Simulation summary

PBEsol predicts that trigonal scandium hafnium nitride Sc2HfN3 in P-3m1 has an average DOS within approximately ±0.2 eV of the Fermi level of 0.173 states/eV per atom.

HSE12s predicts that trigonal Ge2Ga2Te5 in P-3m1 has an average DOS within approximately ±0.2 eV of the Fermi level of 0.271 states/eV per atom.

LDA gives tetragonal intermetallic TaPd in P4/nmm an average DOS within approximately ±0.2 eV of the Fermi level of 0.579 states/eV per atom and a mean Fermi velocity ⟨vF⟩ of 4.365 10⁵ m/s.

PBEsol gives Ca2Ag5Al2 in P4/mmm (remark: doubtful) an average DOS within approximately ±0.2 eV of the Fermi level of 0.462 states/eV per atom.

LDA gives FeNi2Au in R-3m (+1.5% biaxial strain in the (0001) plane) an average DOS within approximately ±0.2 eV of the Fermi level of 1.004 states/eV per atom, a mean Fermi velocity ⟨vF⟩ of 3.203 10⁵ m/s, a spin polarization P close to the Fermi level of -67.14 % and a maximum local spin moment of 2.825 μ_B.

optB88-vdW gives tetragonal intermetallic CaIr2Sn7 in I4/mmm an average DOS within approximately ±0.2 eV of the Fermi level of 0.420 states/eV per atom.

HSE06 predicts that monoclinic titanium indium telluride Ti2InTe4 in P2/m (remark: doubtful) has an average DOS within approximately ±0.2 eV of the Fermi level of 0.491 states/eV per atom.

PBEsol predicts that FeSc2Si2 in P4/mbm has an average DOS within approximately ±0.2 eV of the Fermi level of 0.713 states/eV per atom, a spin polarization P close to the Fermi level of -10.09 % and a maximum local spin moment of 1.225 μ_B.

HSE03 gives B2 PtTi (under 16 GPa) an average DOS within approximately ±0.2 eV of the Fermi level of 0.946 states/eV per atom and a mean Fermi velocity ⟨vF⟩ of 5.280 10⁵ m/s.

vdW-DF3-opt1 gives rhombohedral intermetallic Ca2TiRh3 in R-3m (+3.6% (11-20) biaxial strain) an average DOS within approximately ±0.2 eV of the Fermi level of 0.895 states/eV per atom.

r²SCAN gives trigonal barium lead gold arsenide BaPbAu2As2 in P-3m1 an average DOS within approximately ±0.2 eV of the Fermi level of 0.138 states/eV per atom.

PBEsol gives orthorhombic intermetallic MgRuIn in Amm2 (-2.4% (001) biaxial strain) (remark: doubtful: the average over energy may be far from the value at the Fermi level itself, and can even change the other way) an average DOS within approximately ±0.2 eV of the Fermi level of 0.457 states/eV per atom.

Measurements on CrBiO3 (monoclinic distorted perovskite, C2/c) find an ordered moment of 2.55 μB (powder, for Cr, neutron diffraction). WC gives cubic chromium bismuth oxide CrBiO3 in Pm-3m (remark: not the ground state) an average DOS within approximately ±0.2 eV of the Fermi level of 0.202 states/eV per atom, a spin polarization P close to the Fermi level of 66.04 % and a maximum local spin moment of 2.170 μ_B.

OFR2 predicts that tetragonal intermetallic W4Ni in I4/m (remark: doubtful: the average over energy may be far from the value at the Fermi level itself, and can even change the other way) has an average DOS within approximately ±0.2 eV of the Fermi level of 0.884 states/eV per atom.

r²SCAN gives monoclinic intermetallic TaZnCd2In3 in C2/m an average DOS within approximately ±0.2 eV of the Fermi level of 0.244 states/eV per atom.

PBEsol+SOC predicts that tetragonal intermetallic Ni2CoAl3 in P4/mmm (in the unit cell of Pt2CoAl3) has an average DOS within approximately ±0.2 eV of the Fermi level of 0.492 states/eV per atom.